crystal, symmetry, case, theory, result, measured
chalcopyrite AgAlSe2, No. 122, "Ni at the Ag position, 1/8 substitution", HSE06, computed widest gap in the density of states around EF 1.994 eV; computed highest occupied to lowest unoccupied eigenvalue gap 1.994 eV; total spin moment ms of the cell 1 μ_B; highest spin magnetic moment among all atomic sites 0.932 μ_B, "undoped AgAlSe2 (I-42d): band gap 2.7 eV (powder, diffuse reflectance)"
YGaO3, C2/c, -, LC-ωPBE, computed widest gap in the density of states around EF 10.59 eV; computed highest occupied to lowest unoccupied eigenvalue gap 10.59 eV, -
monoclinic SO3, No. 14, -, r2SCAN-L, computed widest gap in the density of states around EF 5.560 eV; computed highest occupied to lowest unoccupied eigenvalue gap 5.560 eV, -
orthorhombic Na4Ag2PSb, No. 38, "Ge at the Sb position, 1/4 substitution", B1WC, computed widest gap in the density of states around EF 0.268 eV; computed highest occupied to lowest unoccupied eigenvalue gap 0.000 eV; total spin moment ms of the cell 0.996 μ_B; highest spin magnetic moment among all atomic sites 0.231 μ_B, -